| Crystal | Space group | System | experiment | Theory | Remark | Result |
|---|---|---|---|---|---|---|
| InSbTe3 | #2 | Ge_In, 1-in-6 replacement | - | DFT-LDA | doubtful | density of states within about 0.4 eV of the Fermi energy 0.309 states/eV per atom |
| TiIn3O6 | R3 | - | - | MACE-MPA-0 (machine-learned potential) | - | volume 12.6 A^3/atom |
| CdHgTeSe | R3m | - | - | GGA-PBE | - | volume 33.8 A^3/atom |
| TiSSe | - | Cl substituting for S in a sheet, 1 in 12 | - | GGA-PBE | doubtful | WF 5.34 eV |
| Sb4SSeTe4 | #8 | nanosheet, 1-layer-thick film | - | GLLB-SC | - | calculated bandgap energy 1.45 eV |
| ZnSiAsBi | #160 | P_As, 1-in-7 replacement | - | GGA-PBEsol | - | unit-cell edge length a 4.149 Å; lattice parameter c 20.45 Å; mean dopant–neighbour distance over the 4 closest atoms 2.316 Å; ΔV/V (per-atom volumes) -0.825 % |
| HfWC | #156 | (11-20) facet, film 4.6 angstroms in thickness | - | GGA-PBE | - | density of states within about 0.2 eV of the Fermi energy 0.560 states/eV per atom |
| WSSe | #8 | nanosheet, 1-layer-thick film | - | PBE+D3(BJ) | - | mean nearest-neighbor separation 2.451 Å; distance between the outermost atomic planes 3.410 Å; unit-cell edge length a 3.223 Å; lattice constant b 5.573 Å |
| B1 YN | - | neutral Li_i, periodic cell with 32 atoms | undoped YN (Fm-3m): band gap = 1.5 eV | LAK | - | calculated largest energy gap near the Fermi level 0.823 eV; calculated energy gap between occupied and unoccupied states 0.000 eV |
| In2GaAlAs4 | Pmm2 | Zn substituting for Al, 1 in 4 | - | GGA-PBE | - | calculated energy gap between occupied and unoccupied states 0.000 eV |
| Ru | - | (111) film, about 13 Å thick, with Rh for the outermost Ru | - | GGA-PBEsol | - | density of states within about 0.2 eV of the Fermi energy 1.136 states/eV per atom |
| ZrTiN | #31 | - | - | PET-OMat-S (machine-learned potential) | - | heat of formation -1.28 eV atom⁻¹ |
| Ge3Si | #44 | neutral V_Ge (next to 4 Ge), periodic cell with 32 atoms | - | GGA-PBEsol | - | calculated energy gap between occupied and unoccupied states 0.000 eV |
| CoNi2Al3 | #65 | (010) facet, film 6.1 angstroms in thickness | - | GGA-PBE | - | magnetic moment per atom 0.00 μ_B/atom |
| fluorite-type CoSi2 | - | (111) facet, film 18.4 angstroms in thickness | - | AM05 | doubtful: it includes the strain energy of another functional's geometry | E_surf 1.80 J m⁻² |
| SnSi3Ge4 | #215 | Al_Sn, 1-in-4 replacement | - | vdW-DF-cx | doubtful: it includes the strain energy of another functional's geometry | substitution energy -0.06 eV |
| HfTiSe4 | #12 | nanosheet, 2 monolayers | - | PBE+D3(BJ) | - | WF 5.29 eV |
| monoclinic NaOH | P21/m | (010) surface, 8.4 Å film | - | PBE+D3(BJ) | - | electron affinity χ 1.53 eV |
| Ag | - | - | plasma energy = 9.12 eV (Drude model) | PBE+D3(BJ) | - | density of states within about 0.4 eV of the Fermi energy 0.279 states/eV per atom; unscreened plasma energy averaged over polarisation directions 9.197 eV; direction-averaged resistivity scaling figure of merit (ρ_0λ) 8.394 10⁻¹⁶ Ω m² |
| BaSrTi2O6 | #123 | - | Ba0.5Sr0.5TiO3 (alloy, Pm-3m): optical gap = 3.05 eV (film, spin-coated at 5500 rpm on Si, annealed at 850 C, Tauc plot from reflectance) | HSE | - | calculated bandgap energy 3.19 eV |
| Ir3Pd | #221 | - | - | MACE-MPA-0 (machine-learned potential) | - | heat of formation 0.16 eV atom⁻¹ |
| TiNbO4 | #119 | (100) facet, film 3.9 angstroms in thickness | - | GGA-PBE | - | mean nearest-neighbor separation 1.884 Å; slab thickness between the outermost nuclei 2.345 Å; separation of the closest pair of atoms 1.801 Å |
| BiSbSe2Te | #160 | - | BiSbSe2Te (tetradymite solid solution, R-3m): band gap = 0.3 eV (77 K, scanning tunneling spectroscopy) | HSE06@PBE | - | calculated smallest direct gap 0.704 eV |
| Hf3SSe5 | #156 | neutral Se_S, periodic cell with 36 atoms | - | HSE | - | calculated largest energy gap near the Fermi level 1.109 eV; calculated energy gap between occupied and unoccupied states 1.109 eV |
| Hf3TiN4 | #221 | - | - | PET-OMAD-S (machine-learned potential) | - | formation energy referenced to the Fm-3m phases of HfN and TiN 16.69 meV per atom |
| MoPt2-type VNi2 | - | (001) facet, film 15.0 angstroms in thickness | - | GGA-PBEsol | - | E_surf 3.04 J m⁻² |
| Cd3HgCl5Br3 | #8 | nanosheet, 2 monolayers | - | PBE+D3(BJ) | - | mean nearest-neighbor separation 2.699 Å; distance between the outermost atomic planes 9.366 Å; average interlayer spacing 6.084 Å |
| β-GaAlO3 | #12 | neutral V_Ga, periodic cell with 30 atoms | - | GGA-PBE | - | net spin magnetic moment per cell 2.999 μB; largest on-site spin moment 0.495 μB |
| RuAl2 | I4/mmm | (110) surface, 13.4 Å film | - | GGA-PBE | - | E_surf 1.73 J m⁻² |
| In2NP | P3m1 | (11-20) surface, 7.8 Å film | - | GGA-PBE | - | E_surf 0.38 J m⁻² |
| Ni7Si4 | P-6m2 | - | - | GGA-PBEsol | doubtful: the average over energy may be far from the value at the Fermi level itself, and can even change the other way | density of states within about 0.4 eV of the Fermi energy 0.503 states/eV per atom |
| W2MoGeSi5 | #8 | - | - | GGA-PBEsol | - | heat of formation -0.42 eV atom⁻¹ |